DFT (PBEsol) predicts that B2 RuAl [Pm-3m, no. 221] ((001) biaxial strain, ε = +2%) (remark: without LO-TO splitting) has a highest optical phonon frequency at Γ of 312 cm^-1.
DFT (PBE) predicts that MgCd2SSe2 [Imm2] (-2.4% biaxial strain in the (001) plane) (remark: without LO-TO splitting) has a highest optical phonon frequency at Γ of 321 cm^-1.
PET-OMat-S (machine-learned potential) predicts that RuFe3Pb4 [R3, no. 146] (remark: without LO-TO splitting) has a highest optical phonon frequency at Γ of 194 cm^-1.
DFT (PBE) gives MgZn3O4 [Pmm2, no. 25] (remark: without LO-TO splitting) a highest optical phonon frequency at Γ of 533 cm^-1.
DFT (PBE) gives TaFeSb [F-43m, no. 216] (keeping the VFeSb lattice) (remark: without LO-TO splitting) a highest optical phonon frequency at Γ of 311 cm^-1.
PET-MAD-S 1.6+D3(BJ) (machine-learned potential) gives O3-NaScO2 (remark: without LO-TO splitting) a highest optical phonon frequency at Γ of 540 cm^-1.
PET-MAD-S 1.6 (machine-learned potential) gives NaCuSe [P4/nmm] (-2.4% uniaxial strain along [110]) (remark: without LO-TO splitting) a highest optical phonon frequency at Γ of 206 cm^-1.
PBE+D3(BJ) gives MgZnI4 [P2/m] (remark: without LO-TO splitting) a highest optical phonon frequency at Γ of 248 cm^-1.
vdW-DF-C09 gives NiBr2 [P42/mnm, no. 136] (remark: doubtful; without LO-TO splitting) a highest optical phonon frequency at Γ of 229 cm^-1.
SevenNet-0 (machine-learned potential) gives InGa2AlSb4 [Pmm2, no. 25] (remark: without LO-TO splitting) a highest optical phonon frequency at Γ of 294 cm^-1.
DFT (PBE) predicts that KScSn2O6 [P4/mmm] (remark: without LO-TO splitting) has a highest optical phonon frequency at Γ of 791 cm^-1.
PET-OMAD-S+D3(BJ) (machine-learned potential) predicts that InGaPSb [P3m1, no. 156] (at a pressure of 3 GPa) (remark: without LO-TO splitting) has a highest optical phonon frequency at Γ of 360 cm^-1.
MACE-MPA-0+D3(BJ) (machine-learned potential) gives KLaTi2O6 [Amm2] (remark: doubtful; without LO-TO splitting) a highest optical phonon frequency at Γ of 760 cm^-1.
PBE+D3(BJ) gives W3MoS8 [P-6m2, no. 187] (+1% strain along the [1-100] axis, no transverse cell relaxation) (remark: without LO-TO splitting) a highest optical phonon frequency at Γ of 465 cm^-1.
PET-MAD-S 1.6 (machine-learned potential) predicts that zinc blende GaAs [F-43m, no. 216] (remark: without LO-TO splitting) has a highest optical phonon frequency at Γ of 260 cm^-1. Measurements on it find a highest zone-centre phonon of 269.1 cm⁻¹ (polycrystal, 295 K, micro-Raman).
DFT (LDA) predicts that spinel MgAl2S4 (remark: without LO-TO splitting) has a highest optical phonon frequency at Γ of 435 cm^-1.
DFT (PBEsol) gives Na5Cl4Br [R-3m] (-1.5% biaxial strain in the (0001) plane) (remark: without LO-TO splitting) a highest optical phonon frequency at Γ of 251 cm^-1.
MACE-MPA-0+D3(BJ) (machine-learned potential) gives YSc2InN4 [R3m, no. 160] (remark: without LO-TO splitting) a highest optical phonon frequency at Γ of 593 cm^-1.
PET-OMat-S (machine-learned potential) gives hcp Y [P63/mmc] (remark: without LO-TO splitting) a highest optical phonon frequency at Γ of 141 cm^-1.
SevenNet-l3i5 (machine-learned potential) predicts that Sb2Fe2P3Cl3 [Pmm2, no. 25] (remark: doubtful: it relaxed to a cell whose proportions differ from the given one's by over 8%; without LO-TO splitting) has a highest optical phonon frequency at Γ of 507 cm^-1.
PBEsol+D3(BJ) gives MgI2 [R-3m, no. 166] (+3% (0001) biaxial strain, out-of-plane dimension fixed) (remark: without LO-TO splitting) a highest optical phonon frequency at Γ of 267 cm^-1.
Stillinger-Weber (force field) predicts that Hg3S2Te [P3m1, no. 156] (remark: without LO-TO splitting) has a highest optical phonon frequency at Γ of 338 cm^-1.
CHGNet 0.3.0 (machine-learned potential) gives a two-dimensional structure of PbI2 (biaxially strained in plane by +1%) (remark: without LO-TO splitting) a highest optical phonon frequency at Γ of 65 cm^-1.
SevenNet-0 (machine-learned potential) predicts that Sc2YN3 [P-3m1] (remark: without LO-TO splitting) has a highest optical phonon frequency at Γ of 625 cm^-1.
PBE+D3(BJ) predicts that HfZrS4 [P2/m] (+2% biaxial strain in the (100) plane) (remark: without LO-TO splitting) has a highest optical phonon frequency at Γ of 318 cm^-1.
DFT (PBEsol) gives NaCl-type CsBr (remark: without LO-TO splitting) a highest optical phonon frequency at Γ of 72 cm^-1. In the lab, CsBr (Pm-3m) shows a highest zone-centre phonon of 76.39 cm⁻¹ (measured phonon dispersion).
DFT (LDA) predicts that Cu2NiO3 [P42/mmc] (remark: without LO-TO splitting) has a highest optical phonon frequency at Γ of 636 cm^-1.
DFT (PBE) gives Cu2AuAl [Fm-3m] (at 5 GPa) (remark: without LO-TO splitting) a highest optical phonon frequency at Γ of 241 cm^-1.
PET-OMat-S (machine-learned potential) gives PtNi3SiGe3 [Pm] (remark: without LO-TO splitting) a highest optical phonon frequency at Γ of 315 cm^-1.
PET-OMat-S (machine-learned potential) gives In2GaSb3 [P3m1] (remark: without LO-TO splitting) a highest optical phonon frequency at Γ of 192 cm^-1.
DFT (r2SCAN) gives TiNbRu2 [P4/mmm, no. 123] (under uniaxial strain of -0.75% in the [110] direction) (remark: without LO-TO splitting) a highest optical phonon frequency at Γ of 305 cm^-1.
MACE-MPA-0 (machine-learned potential) gives Al2PSb [R3m, no. 160] (at a pressure of 1 GPa) (remark: without LO-TO splitting) a highest optical phonon frequency at Γ of 416 cm^-1.